First-principles data

As measured, InNaK2As2 (Ibam) has a volume of 29.26 Å³/atom (diffraction).
Task: estimate the DFT (PBE) result for InNaK2As2 (Ibam).
Answer: volume 30.3 Å³/atom

In the lab, Rh2S3 (Pbcn) at ambient pressure shows a volume of 15.54 Å³/atom (diffraction).
Task: estimate the DFT (PBE) result for Rh2S3 (R-3c) (under 6 GPa pressure).
Answer: volume 15.9 Å³/atom

Task: estimate the PBE+U result for CsZnVO4 (Pna21).
Answer: volume 19.4 Å³/atom

Task: estimate the DFT (PBE) result for SnC (Fm-3m).
Answer: volume 14.4 Å³/atom

In experiments on GeO2 (P42/mnm), the volume is 9.20 Å³/atom (diffraction).
Task: estimate the PET-OMat-S (machine-learned potential) result for rutile GeO2 (P4_2/mnm).
Answer: volume 9.8 Å³/atom

Q: What does DFT (PBE) give for Al3P2As (P3m1)?
A: The volume is 21.8 Å³/atom.

Q: What does DFT (PBEsol) give for W3Ti4MoSi8 (Pm)?
A: The volume is 14.2 Å³/atom.

Measurements on Ta2Cd2O7 (Fd-3m) find a volume of 12.71 Å³/atom (diffraction).
Q: What does PET-MAD-S 1.6 (machine-learned potential) give for Ta2Cd2O7 (Fd-3m)?
A: The volume is 12.7 Å³/atom.

Task: estimate the DFT (PBE) result for PtFeSb (P-62m) (under 4 GPa pressure).
Answer: volume 16.5 Å³/atom

Q: What does DFT (PBEsol) give for Ga2Cd3Pt3 (Pmm2)?
A: The volume is 16.7 Å³/atom.

Task: estimate the DFT (PBEsol) result for Co2Fe3 (Fmmm) (under biaxial strain of +1% in the (100) plane).
Answer: volume 10.9 Å³/atom

Task: estimate the PET-MAD-S 1.6 (machine-learned potential) result for 2H-SiGe.
Answer: volume 21.4 Å³/atom